Computed values

With PBEsol, we obtain for CO2 (P42/mnm) a volume of 9.0 Å³ per atom. As measured, CO2 (Pa-3) has a volume of 14.82 Å³/atom (150 K, diffraction). With r2SCAN+D3(BJ), we obtain for niobium disulfide (NbS2) (P6_3/mmc, #194) a volume of 19.1 Å³ per atom. Calculations on AgAlS2O8 (C2/m) with PBEsol yield a volume of 12.5 Å³ per atom. Calculations on AlZn3ScO6 (R3m, #160) (-1.5% biaxial strain in the (11-20) plane) with HSE06 yield a volume of 11.1 Å³ per atom. With PET-OMat-S (machine-learned potential), we obtain for Pt9MnSc2 (I4/mmm, #139) (I4/mmm order with 67% unlike pairs) (remark: not the ground state) a volume of 15.7 Å³ per atom. With PBEsol, we obtain for Ni3Ir5 (I-4m2, #119) (-1.6% biaxial strain in the (001) plane) a volume of 12.6 Å³ per atom. Calculations on CH3Cl3Sn (Pnma) with rVV10 yield a volume of 19.1 Å³ per atom. As measured, it has a volume of 20.38 Å³/atom (293 K, diffraction). Calculations on Cd3HgS2Se2 (R3m) with r2SCAN yield a volume of 27.3 Å³ per atom. With HISS, we obtain for PtPd2CoS6 (R-3, #148) a volume of 16.9 Å³ per atom. With r2SCAN, we obtain for GePb6C6Sn (R3m, #160) a volume of 20.2 Å³ per atom. Calculations on Ni3PdRu2GeSi2 (Ama2, #40) (at 6 GPa) with PBEsol yield a volume of 12.0 Å³ per atom. Calculations on Ir7Pt (Fmm2) with GFN1-xTB (tight binding) yield a volume of 15.8 Å³ per atom. With MACE-MPA-0 (machine-learned potential), we obtain for Hf7Si (I4/mmm, #139) a volume of 20.8 Å³ per atom. Calculations on Al3Ag4MgCa2 (P-4m2, #115) with r2SCAN yield a volume of 21.3 Å³ per atom. Calculations on fcc Kr (Fm-3m) with rVV10 yield a volume of 42.3 Å³ per atom. Calculations on NiRhLa2B2N2 (P-4m2, #115) with PET-OMat-S (machine-learned potential) yield a volume of 13.6 Å³ per atom. Calculations on Au4W (R-3m, #166) with r2SCAN yield a volume of 17.1 Å³ per atom. Calculations on RuTeCl (C2/m, #12) with r2SCAN+rVV10 yield a volume of 22.1 Å³ per atom. Calculations on YGe3 (I4/mmm, #139) with r2SCAN yield a volume of 20.1 Å³ per atom. Calculations on PbSr2Ba3O6 (C2, #5) with MACE-MPA-0+D3(BJ) (machine-learned potential) yield a volume of 19.5 Å³ per atom. Calculations on strontium iron niobate (Sr2FeNbO6) (C2/m, #12) (+1.2% uniaxial strain along [010]) with r2SCAN (remark: not the ground state) yield a volume of 12.6 Å³ per atom. With MACE-MPA-0 (machine-learned potential), we obtain for CoFe4Mn3 (P2/m, #10) (at 20 GPa) a volume of 10.0 Å³ per atom. Calculations on CaC2 (I4/mmm) (at 8 GPa) with PET-OMAD-S (machine-learned potential) yield a volume of 13.8 Å³ per atom. As measured, CaC2 (P-1) at ambient pressure has a volume of 16.32 Å³/atom (diffraction). Calculations on carbon disulfide (CS2) (P4_2/mnm, #136) with r2SCAN+D3(BJ) yield a volume of 26.6 Å³ per atom. With PBEsol, we obtain for Cu3Pd4Pt (Pmmm, #47) a volume of 13.5 Å³ per atom. Calculations on Mg6Pb2Se4Te3S (Fmm2, #42) with HSE06 yield a volume of 31.3 Å³ per atom. With r2SCAN+rVV10, we obtain for InCr2NbB4 (Pmmm, #47) a volume of 10.2 Å³ per atom. With PBEsol, we obtain for Mo4W3Ta2 (P-3m1, #164) a volume of 15.9 Å³ per atom. Calculations on SrBi2O4 (C2/m) (-1% biaxial strain in the (100) plane) with r2SCAN+D3(BJ) yield a volume of 17.6 Å³ per atom. With PBEsol, we obtain for InCoMn2N (P4/mmm, #123) a volume of 11.2 Å³ per atom. With PET-MAD-S 1.6 (machine-learned potential), we obtain for Mg2PbSe2Te (Cmc21) (remark: doubtful: it relaxed to a cell whose proportions differ from the given one's by over 8%) a volume of 31.5 Å³ per atom. With PET-MAD-S 1.6+D3(BJ) (machine-learned potential), we obtain for AuC6F5 (Cmcm, #63) a volume of 13.1 Å³ per atom.